DFT results

| crystal | symmetry | case | theory | ΔEf [eV/atom] | experimental value |
|---|---|---|---|---|---|
| TmPt2Al | Fm-3m, No. 225 | - | r²SCAN | -1.14 | - |
| AuBe12 | I4/mmm, No. 139 | - | GGA-PBE | 0.07 | - |
| Hg2P2Se6 | R-3 | - | HSE06+D3 | -0.19 | - |
| LiOsAs | P4/nmm | - | r²SCAN+rVV10 | -0.28 | - |
| SrIn2Se2 | R-3m, No. 166 | - | r²SCAN+rVV10 | -1.15 | - |
| LaTcPO | P4/nmm, No. 129 | - | GGA-PBEsol | -1.97 | - |
| ScZrInN | P63mc, No. 186 | - | r²SCAN | -1.31 | - |
| ordered Cs0.5Rb0.5Br2.5Cl0.5 | R3m, No. 160 | - | r²SCAN+rVV10 | -1.12 | - |
| chalcopyrite AgInTe2 | - | - | r²SCAN+rVV10 | -0.33 | formation enthalpy = -115 kJ/mol (at 298 K, by electromotive force measurements) |
| HfSiTe | P4/nmm | - | r²SCAN | -0.79 | - |
| YbNi2Ge2 | I4/mmm, No. 139 | - | r²SCAN | -0.63 | - |
| LuSF | P4/nmm, No. 129 | - | r²SCAN | -3.23 | - |
| Zn3F7 | Pmmm | - | GGA-PBEsol | -2.00 | - |
| Mg2Zn3Si4As9 | P1 | no spin | r²SCAN | -0.30 | - |
| BaPb2I6 | P-31m | - | r²SCAN+rVV10 | -1.15 | - |
| MgBeSi | P-6m2, No. 187 | - | GGA-PBEsol | 0.02 | - |
| RuP2S2 | Cmce, No. 64 | - | r²SCAN | -0.37 | - |
| Tl4SnS3 | P4/ncc | - | r²SCAN+rVV10 | -0.42 | - |
| ScAu2 | I4/mmm, No. 139 | - | r²SCAN | -0.87 | formation enthalpy = -250.2 kJ/mol (high-temperature direct synthesis calorimetry) |
| MgNiF6 | P312, No. 149 | - | r²SCAN+U | -2.40 | - |
| ThBeB5 | P4mm, No. 99 | - | r²SCAN | -0.41 | - |
| ordered GeI0.5Cl3.5 | Cm, No. 8 | - | rev-vdW-DF2 | -0.93 | - |
| K2TlBi2 | Pnma | - | r²SCAN+rVV10 | -0.36 | - |
| WOsSi | Pnma | - | r²SCAN | -0.16 | - |